RbPdCrF6 [P42/mmc] by r²SCAN+U -> net magnetization 0.56 μB/atom
CaSn3 [Pm-3m] by r2SCAN -> average volume per atom 26.6 Å³/atom [expt.: volume 26.49 Å³/atom (diffraction)]
Na2Cu6S5 [I-4m2] by r2SCAN -> E$_f$ -0.49 eV per atom
ZnPt3O4 [Cmmm], no spin by r2SCAN -> average volume per atom 12.6 Å³/atom
monoclinic P1 S2 Sb1 [C2/c] by r²SCAN+D4 -> average volume per atom 26.2 Å³/atom
inverse spinel Co$_2$MnO$_4$ [Imma] by r²SCAN+U+rVV10 -> average volume per atom 10.0 Å³/atom
chalcopyrite In$_{0.5}$Al$_{0.5}$As [I$\bar{4}$2d] by HSE06 -> calculated band gap 1.64 eV
spinel CaMn$_2$O$_4$ [I4$_1$/amd], start: r²SCAN by G0W0 from r²SCAN -> G₀W₀(r²SCAN) bandgap 2.95 eV, smallest same-spin direct gap from G0W0 on top of r²SCAN 3.05 eV, CBM exchange splitting ΔE$_{ex}$ (G₀W₀/r²SCAN) 0.00 eV, VBM spin splitting from G0W0 with an r2SCAN starting point 0.00 eV
MgB2O4 [C2] by r2SCAN -> E$_f$ -2.67 eV per atom
tetragonal Ge2 Mn2 Rh3 Ru1 [P4/nmm] by r2SCAN -> E$_f$ -0.53 eV per atom
orthorhombic O2 Pd1 [Pnnm] by r2SCAN -> D$_{calc}$ 7.33 g/cc, decomposition energy ΔE$_d$ (compound minus competing phases) -19 meV per atom, atomisation energy per atom 3.71 eV per atom [expt.: O2 Pd1 (rutile, P42/mnm): density 7.44 g/cm³ (powder, pycnometric)]
monoclinic Fe1 Rb1 S2 [C2/c] by r²SCAN+rVV10 -> E$_f$ -1.05 eV per atom